Calculations on BaMn3Se4 [I-42m] with DFT (r2SCAN) yield a volume of 27 Å3/atom.

Calculations on Mn$_{5}$As$_{2}$Te$_{2}$ [#115] with hybrid DFT (HSE06) yield a theoretical E$_{gap}$ of 1.3 eV.

Calculations on the (0001) surface of ScTi4Co3Pd12 [R3m] with DFT-PBEsol yield a γ$_{surf}$ of 1.8 J m-2.

Calculations on the (01$\bar{1}$) surface plane of Rb$_{2}$Se$_{2}$O$_{7}$ [#1] with DFT (r2SCAN) yield a γ$_{surf}$ of 0.2 J m-2.

Calculations on Hf$_{2}$AgBO$_{6}$ [#2] with DFT (r2SCAN) yield a theoretical E$_{gap}$ of 0.9 eV.

Calculations on Zn$_{2}$GaO$_{6}$N [#2] with r2SCAN+rVV10 yield a theoretical E$_{gap}$ of 2.8 eV.

With r2SCAN+U, we obtain for nickel orthotitanate (Ni$_{2}$TiO$_{4}$) [#227] a theoretical E$_{gap}$ of 2.9 eV.

With DFT (r2SCAN), we obtain for CuGaAlPN4 [Pc] a shear modulus of 112 GPa and an E of 285 GPa.

With r2SCAN+rVV10, we obtain for LaGeO2(PO4) [P21/c] a volume of 13 Å3/atom.

With hybrid DFT (HSE06), we obtain for Rb7TlGe7SiTe12 [P1] a theoretical E$_{gap}$ of 2.0 eV.

Calculations on VPd5 [P4/nmm] with DFT (r2SCAN) yield a volume of 15 Å3/atom.

Calculations on SnHf$_{2}$O$_{6}$ [#14] with r2SCAN+rVV10 yield a formation enthalpy of -3.2 eV atom⁻¹.

With PBEsol+DMFT at 600 K, paramagnetic, we obtain for CrHfN [P4/nmm] (double counting: following, bands: pbesol, kelvin: 600) a charge gap of the paramagnetic DMFT solution of 0.0 eV, a DMFT mass enhancement of 1.39, a linear specific-heat coefficient γ (DMFT, per f.u.) of 5.4 mJ/(mol K²), a long-lived local magnetic moment (DMFT) of 0.41 Bohr magnetons and an instantaneous on-site magnetic moment m$_{inst}$ (DMFT) of 2.07 Bohr magnetons.

Calculations on TaCo3CuAs4 [Pm] with r2SCAN+rVV10 yield a formation enthalpy of -0.3 eV atom⁻¹.

Calculations on PdMn$_{3}$ [#223] with DFT (r2SCAN) yield a ρ of 7.64 g cm⁻³, an energy above the convex hull of competing phases of 25 meV per atom, a cohesive energy per atom of 3.69 eV atom⁻¹ and a density of states at the Fermi level of 0.44 per eV per atom.

With DFT (r2SCAN), we obtain for MnTiGe [#189] a largest local moment of 3.37 Bohr magnetons, a magnetic polarization J of 0.66 T, an absolute value of the spin polarization at E$_{F}$ of 23 % and a lowest energy among non-FM spin configurations, referenced to FM of 118 meV per magnetic atom.

Calculations on Sn$_{3}$Zn$_{2}$Pd$_{8}$Ti$_{3}$ [#221] with DFT (r2SCAN) yield a bulk modulus B$_{0}$ of 155 GPa.

With r2SCAN+rVV10, we obtain for HfSbPS6 [P-1, no. 2] a formation enthalpy of -0.8 eV atom⁻¹.

Calculations on niobyl phosphate (NbO(PO$_{4}$)) [#12] with hybrid DFT (HSE06) yield a theoretical E$_{gap}$ of 4.5 eV.

With DFT (r2SCAN), we obtain for Mg2SbN3 [Ccc2] (no spin) a formation enthalpy of -0.3 eV atom⁻¹.

With DFT (r2SCAN), we obtain for Co$_{16}$Mn$_{7}$HfSi$_{8}$ [#225] a largest local moment of 3.18 Bohr magnetons, a magnetic polarization J of 1.21 T, an absolute value of the spin polarization at E$_{F}$ of 100 % and a lowest energy among non-FM spin configurations, referenced to FM of 52 meV per magnetic atom.

Calculations on Cs3Mn3InAsF9 [I-42m] with DFT (r2SCAN) yield a volume of 18 Å3/atom.

Calculations on Be$_{4}$Si$_{2}$BPN$_{8}$ [#1] with DFT (r2SCAN) yield a ρ of 3.28 g cm⁻³, an energy above the convex hull of competing phases of 44 meV per atom and a cohesive energy per atom of 5.79 eV atom⁻¹.

With DFT (r2SCAN), we obtain for BeMgO$_{2}$ [#29] a volume of 8 Å3/atom.

Experimentally, Ga (alpha (A11), Cmce) has a density of 5.91 g/cm³. Experimentally, Ga (orthorhombic, Cmce) has a cohesive energy of 2.81 eV per atom. Calculations on gallium (Ga) [#63] with DFT (r2SCAN) yield a ρ of 6.39 g cm⁻³, a cohesive energy per atom of 2.76 eV atom⁻¹ and a density of states at the Fermi level of 0.307 per eV per atom.

Calculations on the (103) surface of MgHgZn2S4 [I-4] with DFT (r2SCAN) yield a γ$_{surf}$ of 0.7 J m-2.

When K2O (Fm-3m) is measured, the volume is 22.22 Å³/atom (diffraction). With DFT (r2SCAN), we obtain for K2O [C2/m] a volume of 25 Å3/atom.

Calculations on SnCr$_{2}$Ge [#11] with DFT (r2SCAN) yield a magnetic moment per atom of 0.0 μ_B/atom.

Calculations on the (02$\bar{2}$1) surface plane of NiCo$_{3}$Cr$_{6}$Si$_{2}$C$_{2}$ [#166] with DFT (r2SCAN) yield a γ$_{surf}$ of 2.8 J m-2.

With r2SCAN+U+rVV10, we obtain for FeYAsO$_{6}$ [#131] a largest local moment of 3.80 Bohr magnetons, a magnetic polarization J of 0.00 T, an absolute value of the spin polarization at E$_{F}$ of 0.00 % and a lowest energy among non-FM spin configurations, referenced to FM of -10 meV per magnetic atom.

With r2SCAN+rVV10, we obtain for TiZrZn$_{2}$Te$_{6}$ [#31] a magnetic moment per atom of 0.0 μ_B/atom.

In the lab, In2Se3 (P61) shows a band gap of 1.81 eV (γ). Calculations on γ-diindium triselenide [#169] with HSE06+D3 yield a theoretical E$_{gap}$ of 2.0 eV.